We ran HSE06 hybrid DFT on Cs3HgBr5 (I4/mcm, No. 140) and found that its computed E_g is 3.5 eV.

We ran HSE06 hybrid DFT on Rb2CdI4 (Fd-3m, No. 227) and found that its computed E_g is 3.6 eV.

We ran HSE06 hybrid DFT on CaFe2PtO6 (C2/c) and found that its computed E_g is 3.1 eV.

We ran DFT (PBE) on beryllium fluoride (BeF2) (F-43m, No. 216) and found that its computed E_g is 8.2 eV.

We ran r2SCAN meta-GGA on Bi2CuGeO6 (C2/c, No. 15) and found that its computed E_g is 1.5 eV.

In the lab, HgIBr (alloy, Cmc21) shows a band gap of 2.7 eV (approximate absorption edge from UV-vis diffuse reflectance). When mercury(II) bromide iodide (HgIBr) (P213, No. 198) is calculated with HSE06 hybrid DFT, the computed E_g is 3.0 eV.

When Eu3(BO3)2 (R-3m, No. 166) is calculated with r2SCAN meta-GGA, the computed E_g is 0.0 eV.

When Lu2BiO3F3 (Imm2, No. 44) is calculated with HSE06 hybrid DFT, the computed E_g is 4.4 eV.

When Au3Hg (R-3m) is calculated with r2SCAN meta-GGA, the computed E_g is 0.0 eV.

When TiMn4BeGa2 (R3m, No. 160) is calculated with r2SCAN meta-GGA, the computed E_g is 0.0 eV.

We ran r²SCAN+U on Y3Mn2As2F7 (Imm2) and found that its computed E_g is 1.2 eV.

We ran HSE06 hybrid DFT on RbNa2BN2 (I4/mmm, No. 139) and found that its computed E_g is 3.2 eV.

We ran HSE06 hybrid DFT on Y2SiIBr (P3m1) and found that its computed E_g is 0.4 eV.

In experiments on TiOF2 (cubic, Pm-3m), the band gap is 2.97 eV (powder, UV-Vis diffuse reflectance). We ran r2SCAN meta-GGA on titanium oxyfluoride (TiOF2) (R-3, No. 148) and found that its computed E_g is 3.5 eV.

When LiFeCoGe (I-4m2, No. 119) is calculated with r2SCAN meta-GGA, the computed E_g is 0.0 eV.

We ran HSE06 hybrid DFT on Ca2Ge2ICl5 (R-3m, No. 166) and found that its computed E_g is 0.5 eV.

We ran r2SCAN meta-GGA on CdCrO3(SO4) (P-1) and found that its computed E_g is 2.7 eV.

When HfSeS (P21/m, No. 11) is calculated with HSE06 hybrid DFT, the computed E_g is 1.4 eV.

We ran HSE06 hybrid DFT on cubic double perovskite Sr2MnMoO6 and found that its computed E_g is 1.9 eV.

In experiments on Li3VO4 (Pmn21), the optical gap is 3.87 eV (single crystal, UV-visible transmission edge). When lithium orthovanadate (Li3VO4) (I-42m, No. 121) is calculated with HSE06 hybrid DFT, the computed E_g is 5.7 eV.

When Li5AuBi2 (I-42d, No. 122) is calculated with r²SCAN+rVV10, the computed E_g is 0.0 eV.

We ran HSE06 hybrid DFT on Mn2SiSe4 (Pnma, No. 62) and found that its computed E_g is 1.9 eV.

When Lu12Ni4PdSn (Immm, No. 71) is calculated with r2SCAN meta-GGA, the computed E_g is 0.0 eV.

We ran r2SCAN meta-GGA on V2MoO8 (C2) (no spin) and found that its computed E_g is 1.2 eV.